ZrTi₂O₆ (Pbcn) | r²SCAN | atomic volume 10.5 Å³ per atom
LiCa3N (Pm-3m) | r²SCAN | E_f -0.47 eV per atom
Zr₂N₂ICl (C2/m) | r²SCAN+rVV10 | electron band mass 0.79 m0
YRu (Pm3̄m) | r²SCAN | calculated E_gap 0.00 eV
Sn₂ClF₃ (P2₁3) | r²SCAN+rVV10 | max. Brillouin FOM (n⁷p²/ρv) 351 10⁻⁹ m² s/kg | orientation-averaged dn/dp 36.18 10⁻³ per GPa | maximum stress-optic coefficient 42.08 per TPa | maximum M2 (longitudinal acoustic mode) 71.9 10⁻¹⁵ s³/kg
CsCl₂F (P4/mmm) | r²SCAN+rVV10 | density 3.14 g/cm^3 | E_coh per atom 2.69 eV per atom
Li₂CaCu₂P₂ (R3̄m) | HSE06 | atomic volume 15.6 Å³ per atom
Li₂HgSBr₂ (Cmc2₁) | r²SCAN, of the electrons alone, at long wavelengths | n_max − n_min 0.253 | refractive index (RI) 1.889
YHS (P-6m2), temperature: 300, bands: hse06, carriers: holes, doping: 19 | r²SCAN's bands fitted to HSE06's (with spin-orbit coupling) | energy gap Eg of the band structure used, at the HSE06+SOC level 2.47 eV
αII-vanadyl phosphate | r²SCAN | atomic volume 11.4 Å³ per atom [experimental value: VO(PO4) (Pnma): volume 11.87 Å³/atom (diffraction)]
monoclinic ZrO2 (P21/c) | r²SCAN+rVV10 (remark: without LO-TO splitting) | top zone-centre optical mode 749 cm-1 [experimental value: highest zone-centre phonon 757 cm⁻¹ (monoclinic, highest Raman-active mode, Raman spectroscopy)]
TiP-type ZrAs (P63/mmc) | r²SCAN | line resistivity at 8 nm linewidth and 300 K (square cross-section, r2SCAN) 55.4 uOhm cm
SrPd₂Al₂ (I4/mmm) | PBEsol with the coupling to phonons | electronic heat capacity coefficient γel 9.63 mJ/(mol K²)
Au2Cd (Immm) | PBEsol | net magnetization 0.00 μB per atom
PbTiO3 (Amm2) | r²SCAN, averaged at 300 K | average hole effective mass 0.53 m0
SnSb₂Te₃I₂ (R3̄m) | r²SCAN+rVV10 | density 5.80 g/cm^3 | formation energy with respect to competing phases 7 meV per atom | E_coh per atom 2.70 eV per atom
BaZn2Ge2 (I4/mmm) | r²SCAN | ω_max(Γ) without LO-TO splitting 209 cm-1 | min. optical phonon freq. 38 cm-1 | in-phase vibration frequency of Ba and its periodic replicas 88 cm-1
Sc₃CBi (Pm3̄m) | r²SCAN | ρ(300 K) 34.8 uOhm cm
ScAcO3 (Imma) | r²SCAN | calculated Kane energy at the minimum direct band gap 0.08 eV
PbSiO3 (P2/c) | r²SCAN | electron density-of-states effective mass 1.74 m0 | lightest principal electron mass 0.53 m0 | electron effective mass in the heaviest direction 4.56 m0 | splitting between the lowest and next conduction bands at the conduction band minimum 0.27 eV | DOS effective mass md* for holes 4.59 m0 | minimum eigenvalue of the hole effective-mass tensor 1.25 m0
Mo₂TcC (R3̄m) | r²SCAN | net magnetization 0.00 μB per atom
NiMnN (P4/mmm) | r²SCAN | net magnetization 0.00 μB per atom
Zn₂SeCl₂ (I4̄m2) | r²SCAN+D4, averaged at 300 K | average hole effective mass 0.75 m0
Re₃BeAlSi₄ (Cm) | r²SCAN | E_f -0.46 eV per atom
Cs₂LiVS₄ (Fddd) | r²SCAN | density 3.00 g/cm^3 | E_coh per atom 3.85 eV per atom
NaW₂O₂Br₆ (Immm) | r²SCAN+rVV10 | density 5.90 g/cm^3 | E_coh per atom 4.23 eV per atom | N(EF) 0.16 per eV per atom
Li₂VCl₆ (P3̄1m) | time-dependent LDA | main EELS peak energy (TDDFT) 22.8 eV
SmAuSb₂ (P4/nmm) | r²SCAN+rVV10 | density 9.98 g/cm^3 | formation energy with respect to competing phases 43 meV per atom | N(EF) 0.27 per eV per atom
WSeBr₄ (Cc) | r²SCAN | E_f -0.55 eV per atom
Ba₂SnGeO₆ (Fm3̄m) | r²SCAN, averaged at 300 K | average hole effective mass 1.88 m0
KTlWO4 (P212121) | HSE06 | calculated direct band gap 5.26 eV | calculated band gap including spin-orbit coupling 4.79 eV
BaCaTe₂S₆ (R3) | r²SCAN | calculated direct band gap 1.88 eV | calculated band gap including spin-orbit coupling 1.68 eV